compound & symmetry & system & experiment & method & remark & result \\
\hline
TiCoGa2 & Cmcm & - & - & r2SCAN & - & bulk modulus 151 GPa \\
TaWMoN3 & R3 & -0.75% uniaxial strain along [0001] & - & MACE-MPA-0 (machine-learned potential) & - & energy relative to the unstrained cell 1.214 meV/atom; uniaxial stress, positive in tension -5.035 GPa \\
SnVMo₂Se₈ & P3m1 & - & - & rev-vdW-DF2 & - & density of states within about 0.4 eV of the Fermi level 0.653 states/eV per atom; spin polarisation near the Fermi level 14.02 %; largest spin moment on one atom 0.997 μB \\
Zn₄Cu₃Mn & P4/mmm & biaxially strained by +1.5% in the (100) plane & - & r2SCAN & - & density of states within about 0.2 eV of the Fermi level 0.305 states/eV per atom; spin polarisation near the Fermi level -12.32 %; largest spin moment on one atom 3.781 μB \\
Mo₃WNb₄ & I4/mmm & I4/mmm site ordering, fraction of unlike pairs = 42% & - & PBEsol & - & density of states within about 0.4 eV of the Fermi level 0.677 states/eV per atom; energy relative to the P4/mmm order 0.992 meV/atom \\
NiPtPd₂Si₄ & Amm2 & - & - & PET-OMat-S (machine-learned potential) & - & volume 14 Å³/atom \\
Ba2HfGeO6 & P4/mmm & - & - & GW (G0W0@HSE06) & - & onset of strong absorption (10 per μm) 6.536 eV; reflectance at 589 nm 10.78 %; refractive index at 589 nm 1.978; extinction coefficient at 589 nm 0.000; refractive index at 193 nm 2.448; extinction coefficient at 193 nm 0.102 \\
GaNi₉Sc₂ & P4/mmm & biaxially strained by -2.4% in the (001) plane & - & HSEsol & doubtful: the cells may be in different spin or electronic states, so their differences needn't come from the stated change & net moment 0.2 μB/atom \\
SnGe₂Si₃N₈ & Cc & - & - & GAM & doubtful & hole mass (harmonic mean over directions) 1.489 m_e \\
AgRbSiCl₆ & P312 & pressurized to 4 GPa & - & HSE06 & - & computed smallest direct gap 4.392 eV; median energy of the optical transitions 11.24 eV \\
NbSn₂TiTe₈ & P3m1 & - & - & HSE06+D3(BJ) & - & computed band gap 0.0 eV \\
rock-salt SnTe & Fm-3m & - & volume = 31.55 Å³/atom (diffraction) & PBEsol & - & volume 31 Å³/atom \\
HfTl₂MgTe₄ & P4/nbm & - & - & r2SCAN50 & - & computed band gap 3.6 eV \\
AgTa₂ & Fmmm & - & - & SG4 & - & density of states within about 0.2 eV of the Fermi level 0.676 states/eV per atom; mean Fermi velocity 4.518 10⁵ m/s \\
Zr₃Pb₂O₈ & C2/m & biaxially strained by +1% in the (010) plane & - & PBEsol & - & volume 16 Å³/atom \\
BiCa₃ClBr₂ & P4/mmm & - & - & SevenNet-0+D3(BJ) (machine-learned potential) & - & energy of formation -1.8 eV/atom \\